Relaxed structures from a DFT study of C on Hf's site in HfSiO4 (I41/amd)

They can include metastable forms and reference structures, such as a clean host or a free molecule. Learned potentials proposed many of the starting structures, and made any amorphous part.

A periodic cell (CHf15O64Si16, charge +2), relaxed in DD-RSH-CAM with forces of up to 0.23 eV/Å left:
96
Lattice="6.5812 -6.5812 5.9708 6.5812 6.5812 5.9708 -6.5812 -6.5812 5.9708" pbc="T T T"
O -1.15 -1.776 2.642
O 1.274 -1.737 2.728
Si 0.023 -1.695 3.74
Hf 3.28 1.658 3.734
O 3.482 -2.818 4.249
O 3.363 -0.41 4.194
O -0.037 -0.494 4.826
O -0.022 -2.865 4.858
Si 3.365 -1.588 5.249
Hf -0.006 -4.954 5.251
O -4.475 -4.956 5.638
O 4.486 -4.954 5.626
O 2.082 -4.862 5.627
O 4.541 1.592 5.643
O -2.079 -4.921 5.668
O 2.11 1.638 5.651
O 2.221 -1.64 6.358
O 4.803 -1.332 6.386
Si -3.291 -4.927 6.735
Si 3.293 -4.891 6.7
Hf -0.088 -1.649 6.685
Si 3.32 1.62 6.719
Hf 6.623 4.924 6.761
O 0.058 -6.135 7.102
O 6.572 -3.878 7.109
O 6.608 2.648 7.081
O 6.619 -6.288 7.243
O -0.032 -3.71 7.153
O 6.242 0.18 7.206
C 5.512 -0.855 7.321
O -3.286 -6.14 7.814
O 3.282 -6.103 7.753
O -3.319 -3.723 7.818
O 3.342 -3.668 7.782
O 3.347 0.389 7.792
O 3.331 2.822 7.787
Hf 3.344 -8.233 8.141
Hf -3.222 -8.218 8.246
Si 6.604 -4.995 8.217
Si 0.024 -4.945 8.185
Si 6.533 1.603 8.274
Hf 3.067 -1.657 8.354
O 1.276 -8.317 8.505
O 5.412 -1.442 8.471
O -1.222 -1.63 8.597
O 1.121 -1.641 8.628
O -1.115 -8.088 8.678
O 7.921 -1.627 8.709
O -1.153 -5.022 9.297
O 5.394 -4.971 9.307
O 7.795 -4.98 9.331
O 1.234 -4.877 9.255
O 5.339 1.619 9.311
O 7.769 1.554 9.265
Si 0.143 -8.395 9.643
Hf 3.347 -4.936 9.675
Si -0.071 -1.608 9.726
Si 6.721 -1.628 9.693
Hf 9.923 1.636 9.708
Hf 3.238 1.666 9.725
O 3.404 -6.989 9.968
O 3.203 -9.411 10.082
O 9.98 -2.862 10.149
O 3.306 -2.833 10.14
O 3.281 -0.461 10.148
O 9.955 -0.436 10.148
O -0.013 -9.651 10.523
O 6.509 -2.854 10.697
O 0.643 -7.183 10.751
O -0.016 -2.854 10.76
O -0.012 -0.458 10.826
O 6.558 -0.443 10.755
Si 3.127 -8.13 11.039
Hf 0.039 -4.844 11.084
Hf 6.577 -4.953 11.185
Si 9.929 -1.647 11.205
Hf -0.002 -11.48 11.278
Si 3.315 -1.646 11.252
O 1.586 -7.793 11.647
O 2.067 -4.947 11.616
O 4.477 -4.942 11.616
O 8.686 -1.655 12.212
O 4.124 -8.211 12.294
O 2.108 -1.686 12.311
O 11.117 -1.669 12.292
O 4.52 -1.643 12.319
Si 3.277 -4.936 12.703
Hf 6.614 -1.656 12.674
O 6.573 -6.179 13.063
O 6.566 -3.754 13.087
O 3.225 -6.149 13.766
O 3.306 -3.729 13.796
Si 6.578 -4.977 14.167
Hf 3.293 -8.216 14.284
O 5.351 -5.049 15.197
O 7.82 -5.047 15.184

A periodic cell (CHf15O64Si16), relaxed in DD-RSH-CAM with forces of up to 0.22 eV/Å left:
96
Lattice="6.5812 -6.5812 5.9708 6.5812 6.5812 5.9708 -6.5812 -6.5812 5.9708" pbc="T T T"
O -1.236 -1.571 2.665
O 1.173 -1.579 2.675
Si -0.041 -1.6 3.746
Hf 3.342 1.635 3.741
O 3.23 -2.851 4.126
O 3.276 -0.443 4.122
O -0.099 -2.811 4.81
O -0.093 -0.378 4.787
Hf -0.007 -4.934 5.24
Si 3.224 -1.644 5.224
O -4.528 -4.906 5.638
O -2.105 -4.933 5.646
O 2.114 -4.945 5.645
O 2.071 1.632 5.642
O 4.478 1.642 5.638
O 4.548 -4.897 5.657
O 1.941 -1.614 6.199
O 4.36 -1.688 6.314
Si -3.303 -4.936 6.72
Si 3.318 -4.93 6.722
Hf -0.011 -1.649 6.717
Si 3.282 1.636 6.714
Hf 6.595 4.891 6.756
O 6.862 -3.469 6.974
O 6.599 -5.981 7.082
O -0.02 -3.743 7.105
O 6.614 0.564 7.107
O -0.002 -6.158 7.175
O 6.565 2.955 7.242
O -3.297 -6.143 7.785
O 3.325 -6.14 7.795
O -3.326 -3.725 7.794
O 3.278 -3.737 7.796
O 3.266 0.452 7.809
O 3.294 2.853 7.777
Hf -3.304 -8.231 8.228
Hf 3.29 -8.227 8.181
Si 0.003 -4.923 8.219
Si 6.648 -4.844 8.198
Hf 3.43 -1.65 8.154
Si 6.579 1.666 8.225
O 1.213 -8.294 8.606
O -1.185 -1.698 8.635
O 1.227 -1.693 8.598
O -1.21 -8.34 8.69
O 5.29 -1.653 8.842
O 7.934 -1.642 8.839
O 1.231 -4.874 9.25
O 5.405 -4.757 9.181
O -1.222 -4.891 9.256
O 7.824 -4.851 9.253
O 5.374 1.646 9.315
O 7.773 1.681 9.329
Si 0.029 -8.108 9.662
Hf 3.25 -4.881 9.695
Si 0.046 -1.764 9.679
Si 6.605 -1.615 9.703
Hf 3.318 1.593 9.685
Hf 9.826 1.667 9.699
O 3.261 -9.469 10.096
O 3.17 -7.033 10.149
O 3.255 -2.864 10.166
O 9.958 -2.854 10.176
O 3.236 -0.414 10.178
O 9.979 -0.415 10.171
O 0.056 -6.887 10.591
O 0.024 -2.894 10.819
O 6.61 -2.825 10.824
O 0.016 -0.527 10.753
O 6.599 -0.419 10.825
O 0.198 -9.404 10.89
Hf -0.025 -11.751 11.06
Si 3.24 -8.274 11.134
Hf 6.582 -4.889 11.197
Si 3.285 -1.645 11.21
Si 9.912 -1.634 11.225
Hf 0.004 -5.009 11.289
O 4.504 -4.957 11.597
O 2.105 -4.923 11.607
C 0.774 -9.301 12.048
O 1.804 -8.581 12.173
O 4.272 -8.215 12.328
O 2.082 -1.635 12.304
O 4.489 -1.645 12.297
O 8.695 -1.631 12.279
O 11.108 -1.62 12.301
Si 3.297 -4.957 12.683
Hf 6.578 -1.642 12.654
O 6.543 -6.15 13.103
O 6.579 -3.737 13.092
O 3.258 -6.162 13.767
O 3.299 -3.751 13.763
Si 6.571 -4.941 14.15
Hf 3.279 -8.234 14.324
O 7.762 -4.954 15.245
O 5.377 -4.934 15.25

A periodic cell (CHf15O64Si16, charge -1, net moment 1 μB), relaxed in DD-RSH-CAM with forces of up to 0.13 eV/Å left:
96
Lattice="6.5812 -6.5812 5.9708 6.5812 6.5812 5.9708 -6.5812 -6.5812 5.9708" pbc="T T T"
O -1.239 -1.569 2.664
O 1.177 -1.579 2.678
Si -0.042 -1.598 3.741
Hf 3.336 1.634 3.736
O 3.221 -2.855 4.129
O 3.263 -0.448 4.127
O -0.091 -2.814 4.8
O -0.091 -0.38 4.789
Hf 0.006 -4.931 5.235
Si 3.207 -1.649 5.228
O -4.473 -4.967 5.615
O 2.071 1.625 5.642
O 4.478 1.643 5.633
O 2.116 -4.95 5.651
O -2.073 -4.94 5.651
O 4.542 -4.906 5.659
O 1.921 -1.619 6.197
O 4.337 -1.69 6.321
Si -3.279 -4.954 6.716
Si 3.321 -4.938 6.726
Hf -0.039 -1.644 6.722
Si 3.284 1.632 6.71
Hf 6.588 4.939 6.742
O 6.88 -3.635 6.917
O 6.598 -6.019 7.102
O -0.011 -3.74 7.106
O 6.617 0.589 7.1
O 0.005 -6.152 7.176
O 6.572 2.982 7.242
O -3.278 -6.158 7.788
O 3.321 -6.147 7.803
O -3.3 -3.753 7.8
O 3.278 -3.744 7.8
O 3.272 0.447 7.804
O 3.295 2.849 7.768
Hf -3.303 -8.238 8.23
Hf 3.279 -8.237 8.195
Si 0.009 -4.918 8.222
Si 6.655 -4.808 8.164
Hf 3.414 -1.657 8.156
Si 6.588 1.69 8.217
O 1.197 -8.286 8.609
O -1.201 -1.68 8.638
O 1.212 -1.675 8.603
O -1.211 -8.331 8.682
O 5.276 -1.66 8.842
O 7.917 -1.66 8.837
O 5.414 -4.766 9.183
O -1.22 -4.878 9.254
O 1.239 -4.865 9.251
O 7.823 -4.85 9.251
O 5.384 1.656 9.308
O 7.784 1.69 9.322
Si 0.018 -8.135 9.697
Hf 3.263 -4.905 9.695
Si 0.029 -1.719 9.688
Si 6.591 -1.618 9.702
Hf 3.321 1.59 9.687
Hf 9.848 1.656 9.707
O 3.284 -9.48 10.083
O 3.161 -7.064 10.161
O 3.254 -2.881 10.167
O 9.941 -2.859 10.162
O 3.254 -0.432 10.164
O 9.952 -0.42 10.157
O 0.039 -6.858 10.563
O 0.014 -2.867 10.817
O 6.599 -2.821 10.826
O 0.014 -0.482 10.757
O 6.595 -0.42 10.822
O 0.214 -9.379 10.87
Hf 0.017 -11.658 11.115
Si 3.201 -8.314 11.167
Hf 6.586 -4.887 11.179
Si 3.287 -1.656 11.204
Si 9.901 -1.638 11.211
Hf 0.006 -4.999 11.278
O 4.506 -4.965 11.593
O 2.109 -4.925 11.605
C 0.619 -9.086 12.153
O 1.889 -8.621 12.21
O 4.308 -8.231 12.311
O 4.491 -1.654 12.294
O 2.088 -1.64 12.301
O 8.689 -1.636 12.274
O 11.094 -1.622 12.291
Si 3.301 -4.965 12.681
Hf 6.582 -1.644 12.671
O 6.54 -6.144 13.109
O 6.583 -3.74 13.095
O 3.267 -6.167 13.763
O 3.307 -3.758 13.759
Si 6.577 -4.938 14.163
Hf 3.252 -8.254 14.281
O 7.778 -4.949 15.245
O 5.388 -4.908 15.265

A periodic cell (CHf15O64Si16, charge -2), relaxed in DD-RSH-CAM with forces of up to 0.13 eV/Å left:
96
Lattice="6.5812 -6.5812 5.9708 6.5812 6.5812 5.9708 -6.5812 -6.5812 5.9708" pbc="T T T"
O -1.205 -1.579 2.657
O 1.206 -1.579 2.658
Si 0 -1.599 3.734
Hf 3.327 1.68 3.727
O 3.234 -2.84 4.131
O 3.276 -0.427 4.129
O 0.001 -0.357 4.748
O 0.001 -2.826 4.775
Hf -0.001 -4.921 5.233
Si 3.218 -1.632 5.223
O -4.51 -4.924 5.639
O 2.092 -4.922 5.65
O 4.51 -4.924 5.639
O 2.068 1.649 5.639
O 4.471 1.661 5.637
O -2.092 -4.923 5.65
O 1.959 -1.595 6.218
C 6.582 -2.487 6.339
O 4.337 -1.69 6.33
Si -3.299 -4.927 6.716
Si 3.299 -4.927 6.716
Hf -0.001 -1.643 6.741
Si 3.279 1.651 6.713
Hf 6.582 4.921 6.733
O 6.582 -3.733 6.897
O 6.582 -6.082 7.113
O 0.001 -3.749 7.108
O 6.582 0.589 7.106
O 0.001 -6.157 7.189
O 6.582 2.981 7.252
O -3.295 -6.137 7.781
O 3.295 -6.137 7.781
O -3.284 -3.735 7.796
O 3.284 -3.735 7.796
O 3.263 0.468 7.809
O 3.288 2.861 7.783
Hf -3.296 -8.217 8.223
Hf 3.298 -8.217 8.225
Si 0 -4.921 8.229
Si 6.582 -4.873 8.177
Hf 3.402 -1.636 8.169
Si 6.582 1.689 8.221
O -1.214 -1.681 8.632
O 1.214 -1.681 8.631
O -1.207 -8.329 8.683
O 1.207 -8.329 8.682
O 5.255 -1.655 8.872
O 7.908 -1.655 8.872
O 5.372 -4.823 9.215
O 7.792 -4.824 9.215
O -1.231 -4.867 9.253
O 1.232 -4.867 9.253
O 5.381 1.667 9.315
O 7.782 1.667 9.315
Si 0 -8.168 9.746
Hf 3.256 -4.902 9.698
Si 0 -1.733 9.687
Si 6.582 -1.617 9.718
Hf 3.319 1.648 9.702
Hf 9.845 1.649 9.701
O 3.348 -9.422 10.102
O 3.306 -7.008 10.1
O 3.248 -2.858 10.169
O 9.915 -2.858 10.169
O 3.243 -0.395 10.171
O 9.92 -0.395 10.17
O 0 -6.85 10.549
O 0 -2.881 10.817
O 6.582 -2.826 10.84
O 0 -0.496 10.755
O 6.582 -0.412 10.834
O 0 -9.402 10.954
Hf 0 -11.676 11.11
Si 3.364 -8.213 11.193
Hf 6.581 -4.894 11.187
Si 3.285 -1.629 11.201
Si 9.878 -1.629 11.201
Hf 0 -5.017 11.294
O 2.11 -4.92 11.608
O 4.514 -4.932 11.61
O 4.622 -8.176 12.189
O 2.245 -8.271 12.3
O 2.083 -1.621 12.288
O 4.488 -1.631 12.292
O 8.675 -1.631 12.292
O 11.08 -1.62 12.289
Si 3.303 -4.931 12.684
Hf 6.581 -1.64 12.69
O 6.582 -6.128 13.11
O 6.582 -3.727 13.105
O 3.318 -6.113 13.78
O 3.294 -3.721 13.754
Hf 3.181 -8.219 14.138
Si 6.582 -4.927 14.167
O 5.389 -4.915 15.26
O 7.775 -4.916 15.26

A periodic cell (CHf15O64Si16, charge -3, net moment 1 μB), relaxed in DD-RSH-CAM with forces of up to 0.23 eV/Å left:
96
Lattice="6.5812 -6.5812 5.9708 6.5812 6.5812 5.9708 -6.5812 -6.5812 5.9708" pbc="T T T"
O -1.231 -1.651 2.694
O 1.221 -1.651 2.692
Si -0.002 -1.651 3.736
Hf 3.288 1.635 3.737
O 3.279 -2.857 4.129
O 3.279 -0.445 4.129
O -0.044 -2.863 4.798
O -0.044 -0.439 4.799
Hf -0.009 -4.957 5.235
Si 3.264 -1.651 5.224
O 4.459 -4.973 5.637
O -4.487 -4.916 5.623
O 4.459 1.671 5.636
O -2.089 -4.921 5.669
O 2.07 -4.93 5.658
O 2.07 1.627 5.658
O 1.98 -1.651 6.197
O 4.372 -1.651 6.336
Si -3.31 -4.914 6.722
Si 3.277 -4.941 6.725
Si 3.276 1.639 6.724
Hf 6.6 4.931 6.726
Hf 0.036 -1.651 6.75
O 6.607 -3.868 7.069
O 0.009 -3.732 7.113
O 6.607 0.568 7.068
O 6.559 -6.247 7.235
O -0.014 -6.129 7.17
O 6.559 2.946 7.234
O -3.304 -6.122 7.792
O 3.274 -6.147 7.795
O -3.352 -3.695 7.78
O 3.286 -3.746 7.802
O 3.286 0.444 7.802
O 3.274 2.845 7.794
Hf -3.247 -8.232 8.217
Hf 3.275 -8.232 8.195
Si 6.576 -4.957 8.207
Si -0.021 -4.908 8.229
Hf 3.448 -1.651 8.152
Si 6.577 1.656 8.206
O -1.189 -8.234 8.589
O 1.232 -1.651 8.624
O 1.219 -8.231 8.669
O -1.189 -1.651 8.673
O 7.933 -1.65 8.848
O 5.275 -1.651 8.886
O -1.283 -4.761 9.207
O 1.214 -4.866 9.258
O 5.368 -4.922 9.301
O 7.777 -4.948 9.308
O 5.369 1.62 9.301
O 7.777 1.647 9.307
Hf 3.271 -4.894 9.702
Si 0.045 -1.651 9.723
Si 6.61 -1.651 9.723
Hf 3.271 1.592 9.702
Hf 9.869 1.644 9.709
Si 0.012 -8.23 9.816
O 3.352 -9.452 10.117
O 3.351 -7.013 10.118
O 3.255 -2.88 10.171
O 9.917 -2.864 10.178
O 3.255 -0.422 10.17
O 9.918 -0.438 10.177
O -0.226 -9.704 10.399
O -0.234 -6.756 10.393
O 0.028 -2.853 10.805
O 6.608 -2.855 10.84
O 0.028 -0.447 10.804
O 6.607 -0.446 10.84
Si 3.49 -8.233 11.119
Hf -0.035 -11.472 11.245
Hf -0.035 -4.992 11.244
Hf 6.572 -4.926 11.204
Si 3.291 -1.651 11.2
Si 9.882 -1.651 11.234
O 2.094 -4.968 11.594
O 4.492 -4.963 11.64
C 1.011 -8.229 11.721
O 2.169 -8.237 12.192
O 4.523 -8.232 12.306
O 2.109 -1.651 12.303
O 4.5 -1.651 12.268
O 8.676 -1.65 12.298
O 11.075 -1.651 12.307
Si 3.271 -4.97 12.693
Hf 6.57 -1.651 12.747
O 6.589 -6.151 13.085
O 6.569 -3.754 13.139
O 3.23 -6.189 13.751
O 3.276 -3.762 13.762
Si 6.561 -4.974 14.2
Hf 3.272 -8.233 14.316
O 5.299 -5.116 15.179
O 7.796 -5.016 15.228

A periodic cell (CHf15O64Si16, charge -4), relaxed in DD-RSH-CAM with forces of up to 0.43 eV/Å left:
96
Lattice="6.5812 -6.5812 5.9708 6.5812 6.5812 5.9708 -6.5812 -6.5812 5.9708" pbc="T T T"
O -1.219 -1.649 2.686
O 1.241 -1.649 2.699
Si 0.01 -1.65 3.729
Hf 3.29 1.639 3.731
O 3.287 -2.862 4.139
O 3.288 -0.44 4.139
O -0.036 -2.864 4.792
O -0.037 -0.438 4.794
Hf -0.011 -4.956 5.243
Si 3.255 -1.651 5.227
O 4.455 -4.982 5.629
O -4.49 -4.93 5.624
O 4.455 1.68 5.629
O -2.092 -4.922 5.671
O 2.068 -4.928 5.659
O 2.068 1.623 5.659
O 1.966 -1.65 6.198
O 4.356 -1.651 6.343
Si -3.313 -4.919 6.722
Si 3.278 -4.937 6.721
Hf 0.012 -1.651 6.737
Si 3.278 1.635 6.721
Hf 6.618 4.932 6.728
O 6.573 -3.9 7.083
O 0.006 -3.729 7.109
O 6.57 0.601 7.081
O 6.568 -6.272 7.247
O -0.013 -6.119 7.175
O 6.569 2.973 7.249
O -3.295 -6.126 7.791
O 3.281 -6.145 7.786
O -3.362 -3.706 7.78
O 3.294 -3.746 7.801
O 3.294 0.444 7.801
O 3.281 2.843 7.785
Hf -3.184 -8.233 8.238
Hf 3.29 -8.232 8.186
Si 6.571 -4.983 8.218
Si -0.022 -4.9 8.235
Hf 3.444 -1.652 8.152
Si 6.571 1.683 8.217
O -1.166 -8.234 8.602
O 1.253 -8.232 8.631
O 1.221 -1.651 8.622
O -1.205 -1.651 8.658
O 5.259 -1.651 8.915
O 7.916 -1.65 8.868
O 1.227 -4.837 9.242
O -1.29 -4.735 9.198
O 7.776 -4.952 9.313
O 5.366 -4.937 9.312
O 5.366 1.635 9.313
O 7.775 1.648 9.313
Hf 3.267 -4.906 9.702
Si 0.025 -1.651 9.714
Si 6.598 -1.651 9.747
Hf 3.267 1.605 9.702
Hf 9.871 1.642 9.703
Si 0.199 -8.23 9.957
O 3.351 -9.452 10.094
O 3.349 -7.012 10.097
O 3.255 -2.883 10.172
O 9.903 -2.867 10.163
O 3.256 -0.418 10.172
O 9.905 -0.435 10.163
O -0.209 -6.705 10.344
O -0.205 -9.754 10.353
O 0.022 -2.852 10.801
O 0.021 -0.449 10.8
O 6.603 -2.865 10.852
O 6.602 -0.436 10.853
Si 3.424 -8.233 11.119
Hf 6.57 -4.927 11.211
Si 3.294 -1.651 11.199
Si 9.881 -1.651 11.216
Hf -0.036 -11.464 11.256
Hf -0.036 -4.999 11.255
O 2.09 -4.955 11.595
O 4.489 -4.961 11.642
C 0.921 -8.229 11.721
O 2.18 -8.239 12.191
O 4.524 -8.233 12.269
O 2.116 -1.65 12.3
O 4.505 -1.651 12.267
O 11.082 -1.651 12.287
O 8.681 -1.65 12.288
Si 3.268 -4.965 12.692
Hf 6.571 -1.651 12.805
O 6.586 -6.154 13.08
O 6.57 -3.764 13.144
O 3.219 -6.179 13.75
O 3.283 -3.759 13.763
Si 6.559 -4.982 14.205
Hf 3.219 -8.234 14.257
O 5.292 -5.142 15.169
O 7.807 -5.044 15.214

A periodic cell (CHf15O64Si16, charge +1, net moment 1 μB), relaxed in DD-RSH-CAM with forces of up to 0.14 eV/Å left:
96
Lattice="6.5812 -6.5812 5.9708 6.5812 6.5812 5.9708 -6.5812 -6.5812 5.9708" pbc="T T T"
O -1.227 -1.604 2.65
O 1.169 -1.613 2.662
Si -0.039 -1.61 3.741
Hf 3.322 1.626 3.736
O 3.244 -2.853 4.129
O 3.271 -0.444 4.12
O -0.099 -2.822 4.803
O -0.093 -0.383 4.777
Si 3.23 -1.643 5.226
Hf -0.007 -4.936 5.267
O -4.528 -4.907 5.638
O -2.103 -4.936 5.642
O 2.113 -4.947 5.644
O 2.092 1.634 5.628
O 4.546 -4.896 5.657
O 4.524 1.598 5.675
O 1.943 -1.621 6.196
O 4.365 -1.668 6.32
Si -3.301 -4.94 6.719
Si 3.315 -4.932 6.722
Hf -0.011 -1.634 6.706
Si 3.289 1.631 6.716
Hf 6.596 4.912 6.751
O 6.862 -3.478 6.97
O 6.598 -5.988 7.086
O -0.018 -3.732 7.105
O -0.001 -6.146 7.176
O 6.638 0.446 7.209
O 6.57 2.879 7.161
O -3.294 -6.144 7.79
O 3.323 -6.139 7.801
O -3.321 -3.734 7.799
O 3.275 -3.741 7.8
O 3.267 0.45 7.813
O 3.292 2.849 7.774
Hf -3.299 -8.238 8.228
Hf 3.285 -8.234 8.18
Si 0.004 -4.91 8.208
Si 6.646 -4.846 8.197
Hf 3.419 -1.653 8.157
Si 6.576 1.746 8.28
O 1.209 -8.273 8.614
O -1.181 -1.674 8.626
O 1.228 -1.67 8.589
O -1.206 -8.322 8.695
O 5.292 -1.63 8.836
O 7.934 -1.638 8.841
O 5.403 -4.758 9.182
O -1.209 -4.872 9.268
O 1.219 -4.858 9.264
O 7.82 -4.852 9.256
O 5.356 1.648 9.291
O 7.785 1.699 9.315
Si 0.028 -8.089 9.674
Hf 3.271 -4.891 9.691
Si 0.048 -1.725 9.665
Si 6.604 -1.612 9.707
Hf 3.287 1.589 9.691
Hf 9.853 1.666 9.705
O 3.258 -9.47 10.096
O 3.174 -7.035 10.147
O 3.245 -2.88 10.176
O 9.97 -2.866 10.181
O 3.232 -0.422 10.177
O 9.981 -0.42 10.173
O 0.048 -6.871 10.62
O 0.024 -2.87 10.793
O 6.603 -2.823 10.824
O 0.017 -0.513 10.763
O 6.601 -0.41 10.827
O 0.198 -9.394 10.894
Hf -0.027 -11.737 11.068
Si 3.245 -8.276 11.135
Hf -0.002 -4.936 11.15
Hf 6.58 -4.886 11.198
Si 3.284 -1.652 11.211
Si 9.913 -1.64 11.225
O 4.476 -4.96 11.584
O 2.045 -4.979 11.66
C 0.776 -9.303 12.05
O 1.804 -8.584 12.178
O 4.276 -8.218 12.329
O 2.076 -1.643 12.303
O 4.488 -1.645 12.301
O 8.697 -1.633 12.281
O 11.113 -1.628 12.299
Si 3.286 -4.966 12.689
Hf 6.578 -1.645 12.656
O 6.544 -6.136 13.088
O 6.579 -3.733 13.091
O 3.245 -6.17 13.774
O 3.301 -3.757 13.762
Si 6.569 -4.937 14.148
Hf 3.285 -8.243 14.326
O 7.758 -4.951 15.246
O 5.379 -4.934 15.251

A periodic cell (CHf15O64Si16, charge +3, net moment 1 μB), relaxed in DD-RSH-CAM with forces of up to 0.32 eV/Å left:
96
Lattice="6.5812 -6.5812 5.9708 6.5812 6.5812 5.9708 -6.5812 -6.5812 5.9708" pbc="T T T"
O -1.243 -1.389 2.57
O 1.185 -1.369 2.576
Si -0.032 -1.496 3.61
Hf 3.314 1.631 3.744
O -0.027 -3.066 4.068
O 3.121 -2.855 4.052
O 3.282 -0.434 4.19
O -0.073 -0.534 4.868
Si 3.074 -1.689 5.144
Hf 0.011 -5.076 5.281
O -4.47 -4.898 5.642
O 4.488 -4.892 5.625
O 2.139 1.653 5.643
O -2.057 -4.948 5.66
O 2.077 -4.946 5.659
O 4.599 1.593 5.701
O 1.905 -1.727 6.22
O 4.272 -1.94 6.287
O 6.495 -1.139 6.435
Si -3.27 -4.932 6.729
Si 3.297 -4.924 6.721
Si 3.341 1.624 6.736
Hf 6.568 5.138 6.712
Hf -0.044 -1.546 6.821
O 0.009 -6.121 7.146
O 6.582 -5.828 7.082
O -0.024 -3.691 7.08
O 6.896 -3.347 7.135
C 7.405 -2.068 7.065
O 6.571 2.961 7.229
O -3.264 -6.132 7.813
O 3.296 -6.115 7.826
O -3.245 -3.742 7.841
O 3.264 -3.709 7.791
O 3.286 0.386 7.766
O 3.337 2.842 7.802
Hf -3.283 -8.214 8.178
Hf 3.256 -8.212 8.207
Si 0.009 -4.884 8.191
Si 6.662 -4.694 8.21
Hf 3.274 -1.647 8.296
O 7.657 -1.646 8.386
O 1.177 -1.589 8.634
O -1.215 -8.103 8.704
O 1.188 -8.129 8.666
O -1.197 -1.594 8.678
Si 6.568 2.399 8.718
O 5.184 -1.662 8.819
O 5.423 -4.75 9.242
O -1.161 -4.905 9.319
O 1.194 -4.891 9.304
O 7.822 -4.862 9.301
O 5.347 1.543 9.281
O 7.811 1.566 9.267
Si 0.003 -8.297 9.744
Hf 3.311 -4.927 9.699
Si 0.021 -1.573 9.735
Si 6.478 -1.642 9.669
Hf 3.286 1.609 9.714
Hf 9.869 1.632 9.69
O 3.285 -9.439 10.115
O 9.87 -2.848 10.137
O 9.791 -0.467 10.11
O 3.189 -7.027 10.218
O 3.181 -2.876 10.168
O 3.221 -0.441 10.165
O -0.024 -9.608 10.554
O 6.671 -2.836 10.746
O 0.011 -2.774 10.809
O 6.661 -0.47 10.769
O 0.011 -0.391 10.809
Hf 0.013 -11.476 11.11
O 0.247 -7.21 11.109
Si 3.249 -8.28 11.212
Hf 6.6 -4.881 11.194
Hf 0.028 -4.732 11.156
Si 3.271 -1.656 11.22
Si 9.848 -1.644 11.221
O 4.473 -4.943 11.578
O 2.011 -4.959 11.677
O 11.078 -1.603 12.249
O 4.436 -8.273 12.303
O 4.511 -1.654 12.267
O 2.075 -1.627 12.3
O 8.664 -1.649 12.319
O 2.047 -8.524 12.432
Si 3.278 -4.964 12.686
Hf 6.588 -1.638 12.715
O 6.573 -6.098 13.071
O 6.575 -3.698 13.108
O 3.286 -6.201 13.731
O 3.307 -3.753 13.75
Si 6.576 -4.918 14.172
Hf 3.385 -8.241 14.262
O 5.357 -5.016 15.213
O 7.798 -4.993 15.214

A periodic cell (CHf15O64Si16, charge -3, atomic moments summing to 0.6 μB), relaxed in r2SCAN with forces of up to 0.29 eV/Å left:
96
Lattice="6.5812 -6.5812 5.9708 6.5812 6.5812 5.9708 -6.5812 -6.5812 5.9708" pbc="T T T"
O -1.218 -1.602 2.661
O 1.23 -1.602 2.663
Si 0.006 -1.645 3.729
Hf 3.343 1.663 3.732
O 3.306 -2.852 4.129
O 3.334 -0.424 4.136
O 0.005 -2.882 4.774
O 0.005 -0.407 4.779
Hf 0.005 -4.989 5.214
Si 3.304 -1.642 5.239
O -2.093 -4.927 5.633
O 2.105 -4.927 5.633
O 4.503 1.647 5.629
O 2.078 1.661 5.634
O -4.546 -4.864 5.658
O 4.558 -4.865 5.659
O 1.993 -1.627 6.209
O 4.408 -1.672 6.388
Si -3.31 -4.919 6.711
Si 3.321 -4.919 6.711
Hf 0.006 -1.667 6.705
Si 3.295 1.658 6.71
Hf 6.588 4.905 6.691
O 0.006 -6.162 7.13
O 6.587 -6.155 7.083
O 0.006 -3.745 7.095
O 6.586 0.52 7.087
O 6.593 -3.76 7.219
O 6.587 2.951 7.222
C 6.583 -2.577 7.703
O -3.302 -6.152 7.769
O 3.312 -6.152 7.769
O -3.301 -3.73 7.815
O 3.312 -3.73 7.815
O 3.256 0.464 7.802
O 3.31 2.877 7.782
Hf -3.267 -8.218 8.202
Hf 3.279 -8.219 8.202
Si 0.006 -4.938 8.202
Hf 3.32 -1.616 8.156
Si 6.586 1.651 8.2
Si 6.588 -5.115 8.281
O -1.212 -8.259 8.563
O 1.224 -8.259 8.564
O -1.204 -1.676 8.591
O 1.213 -1.677 8.591
O 5.074 -1.399 9.027
O 8.093 -1.407 9.018
O -1.234 -4.9 9.237
O 1.246 -4.9 9.237
O 5.353 -4.985 9.285
O 7.822 -4.986 9.287
O 5.37 1.64 9.301
O 7.804 1.64 9.301
Si 6.584 -1.677 9.552
Si 0.006 -8.257 9.685
Hf 3.251 -4.917 9.703
Si 0.005 -1.691 9.684
Hf 3.294 1.648 9.696
Hf 9.879 1.649 9.694
O 3.288 -9.434 10.099
O 3.261 -7.006 10.107
O 3.209 -2.874 10.143
O 9.964 -2.874 10.143
O 3.088 -0.346 10.199
O 10.078 -0.347 10.197
O 0.006 -6.911 10.526
O 0.005 -9.575 10.588
O 6.586 -2.885 10.727
O 0.005 -0.447 10.74
O 0.004 -2.891 10.79
O 6.59 -0.449 10.8
Hf 0.007 -11.497 11.068
Si 3.29 -8.224 11.208
Hf 6.586 -4.921 11.201
Si 3.258 -1.624 11.172
Si 9.915 -1.625 11.172
Hf 0.005 -5.084 11.252
O 2.089 -4.935 11.6
O 4.514 -4.921 11.604
O 4.599 -8.208 12.18
O 4.496 -1.632 12.231
O 8.678 -1.634 12.232
O 2.075 -1.659 12.3
O 11.098 -1.657 12.298
O 2.184 -8.254 12.356
Hf 6.586 -1.637 12.616
Si 3.296 -4.923 12.68
O 6.587 -6.152 13.066
O 6.587 -3.727 13.065
O 3.335 -6.118 13.772
O 3.282 -3.704 13.752
Hf 3.27 -8.199 14.125
Si 6.586 -4.944 14.142
O 5.362 -4.972 15.203
O 7.811 -4.971 15.203
